Calculated properties

[PBEsol] Pt2In3 (space group P-3m1, trigonal): phonon-limited basal-plane resistivity at 300 K = 8.358 μΩ cm, e-ph resistivity at 300 K (I ∥ c) = 15.22 μΩ cm, electron-phonon mass enhancement parameter λ = 0.221, average distance an electron travels between collisions at 300 K = 19.17 nm
[r2SCAN] Ti2AlN (space group P63/mmc, hexagonal): phonon-limited basal-plane resistivity at 300 K = 16.16 μΩ cm, e-ph resistivity at 300 K (I ∥ c) = 24.27 μΩ cm, electron-phonon mass enhancement parameter λ = 0.282, average distance an electron travels between collisions at 300 K = 8.197 nm [lab value: resistivity = 34.3 μΩ cm (211 MAX phase, 300 K, sample b, residual resistivity ratio 2.8), resistivity = 34.3 μΩ cm (300 K, residual resistivity ratio 2.8)]
[PBEsol] rock-salt titanium monocarbide (space group Fm-3m, cubic), +1.6% equibiaxial strain in (001): phonon-limited basal-plane resistivity at 300 K = 14.28 μΩ cm, e-ph resistivity at 300 K (I ∥ c) = 13.34 μΩ cm, electron-phonon mass enhancement parameter λ = 0.209, average distance an electron travels between collisions at 300 K = 19.75 nm [lab value: unstrained TiC (Fm-3m): resistivity = 52 μΩ cm, resistivity = 60 μΩ cm (298 K)]
[PBEsol] delta-Al3Ni2: phonon-limited basal-plane resistivity at 300 K = 4.659 μΩ cm, e-ph resistivity at 300 K (I ∥ c) = 6.562 μΩ cm, electron-phonon mass enhancement parameter λ = 0.136, average distance an electron travels between collisions at 300 K = 28.56 nm
[PBEsol] B2 RuAl (space group Pm-3m), -3% biaxial strain in the (001) plane: phonon-limited basal-plane resistivity at 300 K = 6.289 μΩ cm, e-ph resistivity at 300 K (I ∥ c) = 6.220 μΩ cm, electron-phonon mass enhancement parameter λ = 0.358, average distance an electron travels between collisions at 300 K = 9.367 nm [lab value: unstrained RuAl (Pm-3m): resistivity = 14.3 μΩ cm (polycrystal, 300 K, van der Pauw)]
[r2SCAN] Pt2Al3 (space group P-3m1, trigonal), +3% equibiaxial strain in (0001): phonon-limited basal-plane resistivity at 300 K = 6.327 μΩ cm, e-ph resistivity at 300 K (I ∥ c) = 10.84 μΩ cm, electron-phonon mass enhancement parameter λ = 0.199, average distance an electron travels between collisions at 300 K = 24.77 nm
[r2SCAN] HfNbSi (space group P3m1, trigonal), in the HfMoSi lattice: phonon-limited basal-plane resistivity at 300 K = 19.97 μΩ cm, e-ph resistivity at 300 K (I ∥ c) = 38.03 μΩ cm, electron-phonon mass enhancement parameter λ = 0.446, average distance an electron travels between collisions at 300 K = 5.281 nm
[PBEsol] Li (space group Im-3m), -1.6% biaxial strain in the (001) plane: phonon-limited basal-plane resistivity at 300 K = 11.34 μΩ cm, e-ph resistivity at 300 K (I ∥ c) = 10.66 μΩ cm, electron-phonon mass enhancement parameter λ = 0.463, average distance an electron travels between collisions at 300 K = 11.30 nm [lab value: unstrained Li (Im-3m): resistivity = 9.26 μΩ cm (293 K), resistivity = 8.55 μΩ cm (273 K, conductivity); unstrained Li (phase not stated): electron–phonon coupling constant = 0.25 (point-contact (transport-like) lambda, free-electron model, point-contact spectroscopy)]
[PBEsol] OsO2 (space group P42/mnm), at 5 GPa: phonon-limited basal-plane resistivity at 300 K = 27.05 μΩ cm, e-ph resistivity at 300 K (I ∥ c) = 31.55 μΩ cm, electron-phonon mass enhancement parameter λ = 0.488, average distance an electron travels between collisions at 300 K = 7.022 nm [lab value: OsO2 (P42/mnm) at ambient pressure: resistivity = 60 μΩ cm (single crystal, 300 K, approximate), resistivity = 15 μΩ cm (295 K)]
[PBEsol] Ta (space group Im-3m), +0.75% biaxial strain in the (001) plane: phonon-limited basal-plane resistivity at 300 K = 12.98 μΩ cm, e-ph resistivity at 300 K (I ∥ c) = 12.50 μΩ cm, electron-phonon mass enhancement parameter λ = 0.953, average distance an electron travels between collisions at 300 K = 3.621 nm [lab value: unstrained Ta (Im-3m): resistivity = 12.3 μΩ cm (298 K, electrical conductivity), electron–phonon coupling constant = 0.65 (empirical value); unstrained Ta (bcc, Im-3m): resistivity = 12.45 μΩ cm (298 K)]
[r2SCAN] sodium (space group P63/mmc, hexagonal): phonon-limited basal-plane resistivity at 300 K = 2.826 μΩ cm, e-ph resistivity at 300 K (I ∥ c) = 3.142 μΩ cm, electron-phonon mass enhancement parameter λ = 0.167, average distance an electron travels between collisions at 300 K = 48.87 nm [lab value: Na (Im-3m): electron–phonon coupling constant = 0.16 (recommended thermodynamic lambda); Na (bcc, Im-3m): resistivity = 4.69 μΩ cm (293 K), resistivity = 4.76 μΩ cm]
[r2SCAN] elemental silver, -1.5% equibiaxial strain in (001): phonon-limited basal-plane resistivity at 300 K = 1.707 μΩ cm, e-ph resistivity at 300 K (I ∥ c) = 1.729 μΩ cm, electron-phonon mass enhancement parameter λ = 0.136, average distance an electron travels between collisions at 300 K = 50.98 nm [lab value: unstrained Ag (Fm-3m): resistivity = 1.587 μΩ cm (polycrystal, 293 K, handbook value), resistivity = 1.6 μΩ cm (bulk), electron–phonon coupling constant = 0.1 (empirical, from tunnelling, Tc and specific heat)]
[PBEsol] IrO2 (space group P42/mnm), at 1.5 GPa: phonon-limited basal-plane resistivity at 300 K = 6.834 μΩ cm, e-ph resistivity at 300 K (I ∥ c) = 11.10 μΩ cm, electron-phonon mass enhancement parameter λ = 0.156, average distance an electron travels between collisions at 300 K = 16.52 nm [lab value: IrO2 (rutile, P42/mnm) at ambient pressure: resistivity = 28 μΩ cm (single crystal, in the basal plane, 300 K, resistivity), resistivity = 49 μΩ cm (single crystal, along c, 300 K, resistivity)]
[PBEsol] BaNi2P2 (space group I4/mmm, tetragonal): phonon-limited basal-plane resistivity at 300 K = 24.77 μΩ cm, e-ph resistivity at 300 K (I ∥ c) = 49.28 μΩ cm, electron-phonon mass enhancement parameter λ = 0.610, average distance an electron travels between collisions at 300 K = 3.703 nm
[PBEsol] CaZn5 (space group P6/mmm): phonon-limited basal-plane resistivity at 300 K = 13.78 μΩ cm, e-ph resistivity at 300 K (I ∥ c) = 9.360 μΩ cm, electron-phonon mass enhancement parameter λ = 0.419, average distance an electron travels between collisions at 300 K = 10.73 nm
[r2SCAN] VNbC (space group P3m1), on the lattice of TaNbC: phonon-limited basal-plane resistivity at 300 K = 50.36 μΩ cm, e-ph resistivity at 300 K (I ∥ c) = 40.54 μΩ cm, electron-phonon mass enhancement parameter λ = 0.247, average distance an electron travels between collisions at 300 K = 7.011 nm
[PBEsol] LaPt5 (space group P6/mmm): phonon-limited basal-plane resistivity at 300 K = 30.00 μΩ cm, e-ph resistivity at 300 K (I ∥ c) = 13.94 μΩ cm, electron-phonon mass enhancement parameter λ = 0.433, average distance an electron travels between collisions at 300 K = 5.179 nm
[PBEsol] ordered Ta0.5Nb0.5C (space group P-6m2, hexagonal) (remark: doubtful): phonon-limited basal-plane resistivity at 300 K = 69.56 μΩ cm, e-ph resistivity at 300 K (I ∥ c) = 108.5 μΩ cm, electron-phonon mass enhancement parameter λ = 2.024, average distance an electron travels between collisions at 300 K = 1.080 nm
[PBEsol] W7Ti (space group P-4m2, tetragonal): phonon-limited basal-plane resistivity at 300 K = 31.33 μΩ cm, e-ph resistivity at 300 K (I ∥ c) = 35.89 μΩ cm, electron-phonon mass enhancement parameter λ = 0.479, average distance an electron travels between collisions at 300 K = 5.162 nm
[PBEsol] hexagonal molybdenum phosphide, at 4 GPa: phonon-limited basal-plane resistivity at 300 K = 10.85 μΩ cm, e-ph resistivity at 300 K (I ∥ c) = 7.850 μΩ cm, electron-phonon mass enhancement parameter λ = 0.262, average distance an electron travels between collisions at 300 K = 11.79 nm
[PBEsol] HfZrCO (space group P3m1, trigonal), in the HfZrCN lattice: phonon-limited basal-plane resistivity at 300 K = 57.93 μΩ cm, e-ph resistivity at 300 K (I ∥ c) = 25.41 μΩ cm, electron-phonon mass enhancement parameter λ = 0.447, average distance an electron travels between collisions at 300 K = 6.319 nm
[PBEsol] 3R-CaSi2 (space group R-3m): phonon-limited basal-plane resistivity at 300 K = 40.08 μΩ cm, e-ph resistivity at 300 K (I ∥ c) = 27.68 μΩ cm, electron-phonon mass enhancement parameter λ = 0.166, average distance an electron travels between collisions at 300 K = 13.28 nm [lab value: resistivity = 33.2 μΩ cm (3-layer polytype, polycrystal, 273 K)]
[r2SCAN] niobium monocarbide (space group P63/mmc, hexagonal): phonon-limited basal-plane resistivity at 300 K = 56.56 μΩ cm, e-ph resistivity at 300 K (I ∥ c) = 20.89 μΩ cm, electron-phonon mass enhancement parameter λ = 0.965, average distance an electron travels between collisions at 300 K = 3.375 nm [lab value: NbC (Fm-3m): resistivity = 50 μΩ cm (before irradiation); NbC (NaCl type, Fm-3m): electron–phonon coupling constant = 0.7 (by McMillan's formula, derived from measured Tc and Debye temperature); NbC (cubic (A1), Fm-3m): resistivity = 35 μΩ cm]
[r2SCAN] TaWMoP3 (space group P-6, hexagonal): phonon-limited basal-plane resistivity at 300 K = 23.43 μΩ cm, e-ph resistivity at 300 K (I ∥ c) = 16.54 μΩ cm, electron-phonon mass enhancement parameter λ = 0.237, average distance an electron travels between collisions at 300 K = 11.32 nm